First-principles data

We ran HSE06@PBE on W₂Mo₂S₅Se₃ [Cm, No. 8] and found that its calculated E_g is 1.32 eV.
In the lab, HfTiO4 (orthorhombic, Pbcn) shows an optical gap of 3.42 eV (film, annealed, indirect allowed transition, XPS Hf:Ti 0.38:0.62, optical absorption). When the (010) hafnium titanate surface [P2₁/m, No. 11] (d_slab = 7.7 Å) is calculated with r²SCAN, the calculated E_g is 4.33 eV.
We ran HSE06@PBE on TlIn2SbS4 [I-42m] and found that its calculated E_g is 1.37 eV.
When Al₄SbP₃ [P-43m, No. 215] is calculated with PBEsol, the calculated E_g is 0.48 eV.
When the (11-20) surface of InAl3P4 [P3m1] (5.9 Å film) is calculated with PBE, the calculated E_g is 1.25 eV.
When a (100)-oriented film of W₂Mo₃ (slab thickness ca. 13 Å, Miller indices {211} in the underlying cubic lattice, Nb substitution at the outermost Mo positions) is calculated with PBE, the calculated E_g is 0.00 eV.
We ran HSE06@PBE on MgSnSSe [R3m] and found that its calculated E_g is 0.72 eV.
We ran PBE+D3 on the (100) Te₂Se surface [C2, No. 5] (d_slab = 7.2 Å) (remark: doubtful: the k-points may have missed a band edge, or a crossing of bands) and found that its calculated E_g is 0.92 eV.
When Si0.5Ge0.5 (alloy, amorphous) is measured, the optical gap is 1.45 eV (film, hydrogenated a-Si,Ge:H, about 50 at.% Ge, glow discharge, Tauc plot). We ran HSE06 on SiGe [P-3m1, No. 164] and found that its calculated E_g is 0.68 eV.
When Hf₆CoBi₂ [P-62m, No. 189] is calculated with MS2, the calculated E_g is 0.00 eV.
When the (11-20) CdZnTe₂ surface [R3m, No. 160] (d_slab = 4.4 Å) is calculated with PBE0@PBE, the calculated E_g is 3.62 eV.
In experiments on RbAuI3 (C2/m), the band gap is 1.11 eV (distorted double perovskite, monoclinic, powder absorption spectroscopy). We ran PBEsol+D3(BJ) on RbAuI3 [C2/m] and found that its calculated E_g is 0.72 eV.